Computed values

At the HSE06@PBE level, a lithium aluminium oxide(001) slab [#92] (7.8-Å-thick slab) shows a calculated min. direct gap of 5.471 eV.
At the PET-OMat-S (machine-learned potential) level, Li(i)^0 in Ge7SiSn2 [#8] (relative to the pure elements, supercell of 30 atoms) shows a formation enthalpy of -0.26 eV.
According to PBE+D4, a GaInO3(0001) slab [#148] (9.4-Å-thick slab) (remark: doubtful: it includes the strain energy of another functional's geometry) has a surface energy per unit area of 1.42 J m-2.
At the LDA level, chromium phosphorus tetrasulfide [#12] shows a max. atomic spin moment m_s of 3.143 Bohr magnetons. When it is measured, the ordered moment is 2.8 μB (for Cr, 3 K, neutron powder diffraction).
At the GGA-PBE level, As3Ga4P [#215] shows a highest zone-center phonon frequency of the computed cell of 321.9 cm⁻¹ and a GaAs–GaP mixing energy (F-43m endmembers as reference) of 6.843 meV atom⁻¹.
According to LDA, a BeCoFeSi(110) slab [#216] (9.4-Å-thick slab) (remark: doubtful: it includes the strain energy of another functional's geometry) has a surface energy per unit area of 3.08 J m-2.
According to LAK, a HfPtSi(010) slab [#62] (7.7-Å-thick slab) has a work function Φ of 4.62 eV.
At the GGA-PBE level, v(S)^0 (site 2 of 3) in Cd5S3Se2 [#160] (30-atom supercell) shows a mean radial displacement of the defect's first coordination shell (positive outward) of -0.227 Å and a maximum host-atom displacement Δr_max of 0.612 Å.
At the PBE+D3(BJ) level, a free-standing 2D crystal of GeSe6Sn2 [#12] (1-layer) shows an ionisation energy of 5.77 eV.
At the PBE+D3(BJ) level, a free-standing 2D crystal of 3R-zirconium(II) chloride (N = 3 layers) shows a cleaving energy of 0.33 J m-2.
At the GGA-PBE level, P substituting for O (site 7 of 8) in SnSiO4 [P21] (1 in 16) shows a calculated widest gap in the density of states around E_F of 1.281 eV and a calculated occupied-unoccupied gap of 1.281 eV.
According to GGA-PBEsol, v(Ta)^0 in Ru2TaTi [#123] (32-atom supercell) has a mean radial displacement of the defect's first coordination shell (positive outward) of -0.019 Å and a maximum host-atom displacement Δr_max of 0.108 Å.